Compound & Space group & experiment & Functional & Result \\
\hline
Nb$_2$O$_5$ & Pmmn, no. 59 & Nb2O5 (P2/m): shear modulus 58.5 GPa (polycrystal, 295 K, sonic resonance), Poisson's ratio 0.32 (polycrystal, 295 K, sonic resonance); Nb2O5 (phase not stated): Young's modulus 180 GPa (298 K) & r²SCAN & G$_H$ 55.84 GPa; modulus of elasticity (Hill average) 150.0 GPa; Poisson's ratio (Hill) 0.344; longitudinal sound velocity v$_l$ (polycrystalline) 7.218 km/s; v$_t$ (polycrystal) 3.525 km/s \\
Sn4GeC3 & P-43m & - & PET-OMAD-S (machine-learned potential) & G$_H$ 51.95 GPa; modulus of elasticity (Hill average) 132.7 GPa; elastic constant C$_{11}$ 147.2 GPa; elastic constant C$_{12}$ 75.34 GPa; elastic constant C$_{44}$ 66.56 GPa; Poisson's ratio (Hill) 0.277 \\
NaCl & - & shear modulus 14.69 GPa (polycrystal, 298 K, compacted fine pure powder), Young's modulus 40 GPa (rock salt), C11 48.7 GPa (single crystal, 298 K, adiabatic), C12 12.4 GPa (cubic, single crystal), C44 12.8 GPa (293 K) & PBEsol+SOC & G$_H$ 15.28 GPa; modulus of elasticity (Hill average) 38.34 GPa; elastic constant C$_{11}$ 55.34 GPa; elastic constant C$_{12}$ 11.33 GPa; elastic constant C$_{44}$ 11.93 GPa \\
Sn$_3$N$_4$ & I$\bar{4}$3d, no. 220 & Sn3N4 (γ, spinel, Fd-3m): shear modulus 64 GPa (nanoindentation) & MACE-MPA-0 (machine-learned potential) & G$_H$ 39.65 GPa; modulus of elasticity (Hill average) 106.3 GPa; elastic constant C$_{11}$ 136.1 GPa; elastic constant C$_{12}$ 98.93 GPa; elastic constant C$_{44}$ 65.48 GPa \\